First-principles data

We ran DFT (LDA) on Ag3 Sb1 (No. 59) and found that its formation energy per atom is 0.04 eV atom⁻¹. When it is measured, the formation enthalpy is 1.13 kJ/mol, or 0.002928 eV/atom (powder, EMF of galvanic cells). When Pt1 V4 (No. 166) is calculated with DFT (LDA), the formation energy per atom is -0.30 eV atom⁻¹. We ran DFT (PBEsol) on Nb1 Ni2 (No. 71) and found that its formation energy per atom is -0.26 eV atom⁻¹. We ran PET-OMat-S (machine-learned potential) on Al1 Ge1 Si1 Ti2 (No. 44) and found that its formation energy per atom is -0.49 eV atom⁻¹. When In2 Se4 Sr1 (No. 97) is calculated with PBEsol+SOC (remark: doubtful: it includes the strain energy of another functional's geometry), the formation energy per atom is -0.94 eV atom⁻¹. We ran vdW-DF2 on Ag2 Mg1 S4 Ti1 (No. 121) and found that its formation energy per atom is -1.13 eV atom⁻¹. When Ba1 O3 P1 (No. 225) is calculated with DFT (PBEsol), the formation energy per atom is -2.06 eV atom⁻¹. We ran DFT (PBEsol) on Ge2 O5 Zn3 (No. 8) and found that its formation energy per atom is -1.24 eV atom⁻¹. We ran DFT (r2SCAN) on La2AuCu (Fm-3m) and found that its formation energy per atom is -0.47 eV atom⁻¹. When Cs1 Li1 Se2 Zn1 (No. 119) is calculated with DFT (r2SCAN), the formation energy per atom is -1.29 eV atom⁻¹. When CsCd4P2As (P4/mmm) is calculated with DFT (PBEsol), the formation energy per atom is -0.20 eV atom⁻¹. When Al1 Ga1 O6 Y2 (No. 14) is calculated with MACE-MPA-0+D3(BJ) (machine-learned potential), the formation energy per atom is -3.26 eV atom⁻¹.